First-principles data

wurtzite-stannite Cu2MgS4Si by the study of doping limits (r2SCAN, against HSE06's band edges) -> n-type pinning energy below the CBM 1.94 eV, lowest Fermi level attainable by p-type doping, referenced to the VBM 0.21 eV, lower of the n-type and p-type doping limits 0.21 eV
Cu2O (Pn-3m), P on O's site by the study of a defect in HSE06 (with r2SCAN's lattice and size correction) -> EC − ED (HSE06) 2.00 eV, defect acceptor ionization energy EA − EV calculated with HSE06 0.70 eV, HSE06 energy separation between the deepest defect level and the nearest band edge 0.70 eV
Ca8ScIn15O32 (R-3m) by r2SCANh -> calculated fundamental gap including spin–orbit effects 3.51 eV, mass density 5.47 g/cm³, energy above the convex hull of competing phases 21 meV/atom
O19Sr7W4 (C2/m), (401)-oriented surface by r2SCAN+rVV10 -> E_surf 0.9 J m⁻²
Cd4SSe3 (Pmn2_1), cobalt interstitial by the study of a defect (r2SCAN, against HSE06's band edges) -> ΔEf of the defect at midgap under optimal growth conditions for its formation 1.21 eV, ΔEf of the interstitial (EF at mid-gap, μ of the pure element) 1.21 eV
FeO3Ti (P-1) by r2SCAN+U+rVV10 -> V/N 11 Å³/atom [experimental value: FeO3Ti (R-3): volume 10.53 Å³/atom (diffraction)]
Al2IrMn (P4/mmm) by r2SCAN meta-GGA -> site magnetic moment (max.) 2.91 μB, saturation magnetisation μ_0M_s 0.57 T, magnitude of the spin polarisation of the Fermi-level density of states 24 %, energy of the lowest non-ferromagnetic order relative to the ferromagnetic state 22 meV per magnetic atom
CdCu2GeS3Se (Cm) by r2SCAN meta-GGA -> optical dielectric constant calculated with r2SCAN 8.83
Er2Ga3Pd (Cm) by r2SCAN meta-GGA -> formation energy from the elements -0.8 eV/atom
alpha-MnMoO4 (C2/m), (110) surface, against: GaAs by HSE06, as a correction to r2SCAN+U+rVV10 -> E_vac − E_VBM (HSE06) 6.37 eV, E_vac − EC (HSE06) 2.94 eV
O2Si (Cm), aluminum atom occupying a silicon lattice site by the study of a defect in HSE06 (with r2SCAN's lattice and size correction) -> defect acceptor ionization energy EA − EV calculated with HSE06 1.66 eV, HSE06 energy separation between the deepest defect level and the nearest band edge 1.66 eV
TcTi (Pm-3m), (110)-oriented surface by r2SCAN meta-GGA -> energy of adsorption of CO (r²SCAN meta-GGA) -2.515 eV
O2PbZr2 (I4/mmm) by DFT (PBEsol) -> magnetic moment per atom 0.0 μ_B/atom
B4CoLu (Pbam), (101)-oriented surface, spin-unpolarized by r2SCAN meta-GGA -> E_surf 2.6 J m⁻²
Ce3NpO8 (R-3m) by r2SCAN meta-GGA -> mass density 8.13 g/cm³, energy above the convex hull of competing phases 1 meV/atom, energy of cohesion 6.96 eV/atom
2H-InSe (P6_3/mmc), neutral missing indium atom, In-rich conditions by DFT-LDA -> formation enthalpy 2.0 eV
Ge2NiTb (Cmcm), (131)-oriented surface, spin-unpolarized by r2SCAN meta-GGA -> E_surf 1.1 J m⁻²
CaGe2Rh2 (I4/mmm), (001)-oriented surface by r2SCAN meta-GGA -> E_surf 1.1 J m⁻²
Ni2O4Zn (I4_1/a), (110)-oriented surface by r2SCAN meta-GGA (remark: on (110), with the saddle 0.15 eV below the gas) -> DFT-r2SCAN reaction barrier for NH3 dissociation starting from the free molecule and clean surface 0.00 eV
As2BaS4 (P2_1/c) by r2SCAN+rVV10 -> V/N 24 Å³/atom
BeCd3Se4 (P-43m), phosphorus interstitial by r2SCAN+rVV10 -> binding energy for single-P insertion -2.59 eV, volume occupied by a single inserted P atom 23.2 Å^3, Δμ_tot of the cell upon incorporation of a single P atom 1 μB
C3TiZr2 (P-3m1), isolated Li solute atom by r2SCAN meta-GGA -> E_sol(Li) 1.18 eV, heat of solution of lithium at its solubility limit 1.18 eV, ΔV_rel(Li) 8.0 Å^3
Bi4O4Se3 (Amm2), arsenic atom occupying a selenium lattice site by the study of a defect (r2SCAN, along one configuration coordinate) -> Huang–Rhys parameter S of the defect center 20.8, RT width of the acceptor PL band 0.36 eV
MgP2Zn2 (P-3m1) by r2SCAN meta-GGA -> magnetic moment per atom 0.0 μ_B/atom